DFT results

crystal & space group & case & theory & remark & result & measured \\
\hline
Al3B2P5 & Cm & S replacing P (next to 1 Al and 3 B), 1/15 substitution & PBEsol & doubtful: it includes the strain energy of another functional's geometry & energy of substitution 0.51 eV & - \\
ordered Cd0.5Zn0.5S0.5Se0.5 & R3m & - & r2SCAN+D3(BJ) & doubtful: it includes the strain energy of another functional's geometry & ΔH_f -0.80 eV per atom & - \\
Bi5SbSeTe8 & Cm & two-dimensional crystal, layer number N = 1 & rev-vdW-DF2 & doubtful: it includes the strain energy of another functional's geometry & ΔH_f -0.17 eV per atom & - \\
(001) beta-CsCl surface & - & thickness t = 10.4 Å & PBEsol & - & surface energy σ 0.10 J m⁻² & - \\
rock salt TiC & Fm-3m & Sc replacing Ti, 1/16 substitution & rev-vdW-DF2 & - & electronic density of states near the Fermi level (within about 0.4 eV) 0.168 states/eV per atom & - \\
(11-20) GaInNAs surface & P3m1 & thickness t = 5.4 Å & r2SCAN+D3(BJ) & - & VBM depth below vacuum 4.92 eV & - \\
AlGaNAs & P3m1 & neutral Al antisite on the Ga site (4-fold site), 32-atom cell, μ_i = μ_i(pure element) & r2SCAN & - & defect formation enthalpy ΔH_f -1.61 eV & - \\
Pb5S3Te2 & R-3m & (11-20) surface, 4.3 Å film & PBEsol & - & surface energy σ 0.25 J m⁻² & - \\
(010) BiSbSTe2 surface & Pm & thickness t = 6.3 Å & LDA & doubtful: the gap is so narrow that the bands may be crossed or inverted & computed smallest direct gap 0.258 eV & - \\
(100) ε-Ti2N surface & - & thickness t = 12.4 Å & optB86b-vdW & doubtful: it includes the strain energy of another functional's geometry & surface energy σ 3.12 J m⁻² & - \\
rutile (TiO2) & - & (100) surface plane, thickness t = 9.3 Å & PBE & - & VBM depth below vacuum 7.68 eV & TiO2 (P42/mnm): ionisation energy = 8.2 eV ((110) face) \\
ordered Hf0.6Ti0.4N & Immm & - & PBE & - & electronic density of states near the Fermi level (within about 0.4 eV) 0.408 states/eV per atom & - \\
(0001) AlMoSi surface & P3212 & thickness t = 6.6 Å & PBEsol & - & workfunction 4.21 eV & - \\
MoRe3O12 & P4/mmm & neutral Re self-interstitial, 32-atom cell, μ_i = μ_i(pure element) & LDA & doubtful: it includes the strain energy of another functional's geometry & defect formation enthalpy ΔH_f 2.47 eV & - \\
Al6Pt6W & Cm & neutral vacant Al site (site 4 of 4), 26-atom cell, μ_i = μ_i(pure element) & PET-OMat-S (machine-learned potential) & - & defect formation enthalpy ΔH_f 2.31 eV & - \\
ordered CdS0.25Te0.25Se0.5 & Pm & - & r2SCAN & - & volume 29.5 Å³ per atom & - \\
Al6CoIr5 & Cmmm & - & PBE & - & volume 13.4 Å³ per atom & - \\
rhombohedral BiI3 & R-3 & sheet, 4 layers & HSE06+D3(BJ) & - & VBM depth below vacuum 6.90 eV & BiI3 (R-3): ionisation energy = 6.3 eV (film, ultraviolet photoelectron spectroscopy) \\
(11-20) ordered AlP0.5Sb0.5 surface & P3m1 & thickness t = 14.3 Å & HSE06@PBE & - & VBM depth below vacuum 5.03 eV & - \\
TiNbRu4Al2 & P4/mmm & - & PBEsol & doubtful & electronic density of states near the Fermi level (within about 0.4 eV) 0.469 states/eV per atom & - \\
(001) WGe2 surface & I4/mmm & thickness t = 12.4 Å & PBE & - & workfunction 4.46 eV & - \\
ordered Sn0.5Ge0.5O2 & Pmn21 & - & PBE & - & volume 11.5 Å³ per atom & - \\
ordered In0.5Ga0.5S & P3m1 & two-dimensional crystal, layer number N = 1 & HSE06 & doubtful & E_vac − E_CBM 4.10 eV & - \\
In2Sc2YN5 & R3m & neutral vacant N site (site 5 of 5), 30-atom cell, μ_i = μ_i(pure element) & PBE & doubtful & defect formation enthalpy ΔH_f 2.15 eV & - \\
PtSn2Se6 & P-3m1 & Ga replacing Sn, 1/8 substitution & PBE & doubtful: it includes the strain energy of another functional's geometry & energy of substitution 0.00 eV & - \\
Si4C3Ge & Pmm2 & neutral Ge antisite on the Si site (next to 2 C), 32-atom cell, μ_i = μ_i(pure element) & r2SCAN & - & defect formation enthalpy ΔH_f 0.45 eV & - \\
(110) Al2CoIr surface & Fm-3m & thickness t = 8.3 Å & PBE & - & electronic density of states near the Fermi level (within about 0.2 eV) 0.612 states/eV per atom & - \\
HfNiSi2 & Pmn21 & (100) surface, 7.7 Å film & SevenNet-l3i5 (machine-learned potential) & - & surface energy σ 1.29 J m⁻² & - \\
HfC & - & (001) film, about 12 Å thick & r2SCAN & - & workfunction 4.11 eV & - \\
ordered Mg0.5Zn0.5O & P-4m2 & neutral vacant Mg site, 64-atom host supercell & RPBE & - & cell spin magnetic moment 2 μ_B; maximum site-projected spin moment 0.352 μ_B & - \\
Ta3Ge2Si4 & C2 & (001) surface, 20.0 Å film & PBE & - & avg. NN distance r_NN 2.602 Å; film thickness measured between the outermost atomic centers 18.36 Å; shortest nearest-neighbor distance 2.520 Å & - \\
(110) WGeSi surface & I4mm & thickness t = 13.9 Å & PBE & - & total DOS at the Fermi energy 0.619 states/eV per atom & - \\